Calculated properties

2H-ZnS, +0.75% biaxial strain in the (0001) plane by DFT (PBEsol) (remark: without LO-TO splitting) -> highest phonon wavenumber at q = 0 (without LO–TO splitting) 337 cm⁻¹; vs experiment: unstrained ZnS (F-43m): highest zone-centre phonon 277.5 cm⁻¹ (16 K, Raman scattering)
Hf3Be (P63/mmc) by DFT (PBEsol) -> transverse elastic wave velocity in the polycrystal 1.867 km s⁻¹, Debye temperature from elastic constants 236.7 K
CdAs2 (I4122), -1.6% biaxial strain in the (001) plane by RPBE -> E_strained − E_unstrained 3.084 meV per atom, average in-plane stress (tensile positive) -0.803 GPa
rock-salt TiN (Fm-3m), at 1.5 GPa by SevenNet-0 (machine-learned potential) -> volume per atom 10 Å³/atom; vs experiment: TiN (Fm-3m) at ambient pressure: volume 9.49 Å³/atom (diffraction)
CdCSe3 (R-3c) by DFT (PBE) (remark: without LO-TO splitting) -> highest phonon wavenumber at q = 0 (without LO–TO splitting) 748 cm⁻¹
PbAg2S2 (lead silver sulfide) (P-3m1) by DFT (PBEsol) -> lowest ω_opt(Γ) (< 0 if imaginary) 49.27 cm⁻¹
rhombohedral BaTiO3 (R3m), at 2.5 GPa by PW91 -> volume per atom 13 Å³/atom; vs experiment: BaTiO3 (R3m) at ambient pressure: volume 12.84 Å³/atom (diffraction)
InGa2P2As (P3m1) by DFT (PBEsol) -> transverse elastic wave velocity in the polycrystal 2.933 km s⁻¹, Debye temperature from elastic constants 342.8 K